First-principles data

GaAlSb2 [R3m], -2.25% uniaxial strain along [0001] by PBEsol (remark: doubtful: the gap is so narrow that the bands may be crossed or inverted) -> calculated smallest direct gap 0.078 eV
PtS₄Sn [P3m1], (0001) in-plane biaxial strain of -0.8% by PBE0 -> calculated smallest direct gap 3.054 eV
BaB2ZrO6 [R-3], +1% biaxial strain in the (0001) plane by HSEsol -> calculated smallest direct gap 5.902 eV
MgCu2TiO4 [C2/m] by GLLB-SC -> calculated smallest direct gap 2.605 eV
Al₂AsBi [P4̄m2] by B3LYP -> calculated smallest direct gap 1.046 eV
Sn3Si5 [P-43m], +2.4% uniaxial strain along [111], other dimensions held by B3LYP -> calculated smallest direct gap 1.686 eV
Al₃As₄Ga [Pm], +2.25% shear, axes [001] and [100] by LDA -> calculated smallest direct gap 0.860 eV; vs lab value: unstrained Ga0.25Al0.75As (alloy, F-43m): smallest direct gap = 2.42 eV (300 K, Schottky barrier photoresponse)
Al₃AsPSb [Cm], +4.5% biaxial strain in (001), no Poisson relaxation by GW (G0W0@PBE) -> calculated smallest direct gap 1.722 eV
Al₂LaO₆Y [I4̄2m], P = 1.5 GPa by PBE -> calculated smallest direct gap 3.629 eV
GaInN₂ [Cm] by HSE06@PBE -> calculated smallest direct gap 1.288 eV; vs lab value: In0.5Ga0.5N (alloy, wurtzite, P63mc): band gap = 1.75 eV (film, 295 K, optical absorption)
hafnium zirconate [Pban] by HSE06@PBE -> calculated smallest direct gap 6.348 eV
InAl3B2N6 [Cm], on the lattice of GaAl3B2N6 by PBE0@PBE -> calculated smallest direct gap 3.306 eV
Al₂GaN₃ [P3m1], uniaxially strained by +3% along [0001] by LDA -> calculated smallest direct gap 2.733 eV; vs lab value: Al2GaN3 (alloy, P63mc): band gap = 4.87 eV (film, optical transmittance and reflectance)
boron nitride [Fmm2], +4.5% biaxial strain in (010), no Poisson relaxation by GW (G0W0@PBE) -> calculated smallest direct gap 5.736 eV; vs lab value: BN (hexagonal layered, P63/mmc): smallest direct gap = 6.36 eV (film, 300 K, photocurrent excitation spectroscopy)
HfO₆Pb₂Sn [P4/m], (001) in-plane biaxial strain of -0.75% by PBEsol -> calculated smallest direct gap 2.219 eV
H₂K₅P [P4/mmm] by PBE+D3(BJ) -> calculated smallest direct gap 0.625 eV
O₈P₄Zr₇ [P1̄], uniaxially strained by +1% along [010] by HSE06@PBE -> calculated smallest direct gap 1.666 eV
Hf₂MgO₆Zn [R3] by HSE06@PBE -> calculated smallest direct gap 6.082 eV
orthorhombic germanium(II) sulfide [Pnma] by PBE0@PBE -> calculated smallest direct gap 2.494 eV; vs lab value: smallest direct gap = 1.6 eV (single crystal, room-temperature absorption)
Al₇N₈Y [Cmmm] by GLLB-SC -> calculated smallest direct gap 5.590 eV
InN₄SbSr₂ [C2/m], +1.5% biaxial strain in (001), no Poisson relaxation by PBE -> calculated smallest direct gap 0.501 eV
GaHgSe₂ [I4̄2m] by HSE06@PBE -> calculated smallest direct gap 1.169 eV
MoSTe, 2D sheet, uniaxial strain εxx = -1%, x ∥ shortest lattice vector by LDA (VWN) -> calculated smallest direct gap 1.436 eV
GaInN₄Sc₂ [P4̄2m], at the lattice parameters of InGaAl₂N₄ by HSE06 -> calculated smallest direct gap 3.815 eV
pyrite FeS2 [Pa-3] by PBE -> calculated smallest direct gap 0.440 eV
Al₂B₃GaN₆ [Amm2], P = 4 GPa by HSE06@PBE -> calculated smallest direct gap 3.337 eV
4H-zinc monosulfide, +3% biaxial strain in (0001), no Poisson relaxation by HSE06@PBE -> calculated smallest direct gap 2.996 eV; vs lab value: unstrained ZnS (4H, P63mc): band gap = 3.85 eV
Al₂BIn₃N₆ [Cm] by HSE06@PBE -> calculated smallest direct gap 2.015 eV
OsGe [P213] by GW (G0W0@PBEsol) -> calculated smallest direct gap 0.690 eV
Al₃O₆Sc [R3], (0001) in-plane biaxial strain of -0.5% by PBEsol -> calculated smallest direct gap 5.318 eV
HfO₈Ti₂Zr [I4̄m2] by PBE -> calculated smallest direct gap 3.355 eV
GeTi3O8 [Cmmm] by r2SCAN0 -> calculated smallest direct gap 4.246 eV